Calculated properties

* Pt2Al3 in I4/mmm: DFT-HSE06 (remark: without LO-TO splitting) highest zone-center phonon 420 cm⁻¹
* ZrIr2 in Cmmm, on the lattice of TiIr2: MACE-MPA-0 (machine-learned potential) (remark: without LO-TO splitting) highest zone-center phonon 282 cm⁻¹
* MgSc3N in Pm-3m: DFT-PBEsol (remark: without LO-TO splitting) highest zone-center phonon 402 cm⁻¹
* KSrRhF6 in P312: DFT-PBEsol (remark: without LO-TO splitting) highest zone-center phonon 523 cm⁻¹
* LaPdAgGa2 in I-4m2: SevenNet-l3i5 (machine-learned potential) (remark: without LO-TO splitting) highest zone-center phonon 191 cm⁻¹
* Sr3V2O6 in I4/mmm: DFT-r2SCAN (remark: without LO-TO splitting) highest zone-center phonon 619 cm⁻¹
* iron monosilicide in Pm-3m, (111) plane strained biaxially by -2%: PET-MAD-S 1.6 (machine-learned potential) (remark: without LO-TO splitting) highest zone-center phonon 393 cm⁻¹; vs measured: unstrained FeSi (cubic B20, P213): highest zone-centre phonon = 436 cm⁻¹ (Raman scattering)
* RbNaCdTe2 in I-4m2: PET-MAD-S 1.6+D3(BJ) (machine-learned potential) (remark: without LO-TO splitting) highest zone-center phonon 217 cm⁻¹
* LaPdP in F-43m: PET-OMat-S (machine-learned potential) (remark: without LO-TO splitting) highest zone-center phonon 179 cm⁻¹
* PbHgSe2 in P3m1: DFT-PBEsol (remark: without LO-TO splitting) highest zone-center phonon 173 cm⁻¹
* TaNbC2 in I41/amd: DFT-PBEsol (remark: without LO-TO splitting) highest zone-center phonon 625 cm⁻¹
* YCo2Sn in Fm-3m: DFT-HSE06 (remark: doubtful; without LO-TO splitting) highest zone-center phonon 209 cm⁻¹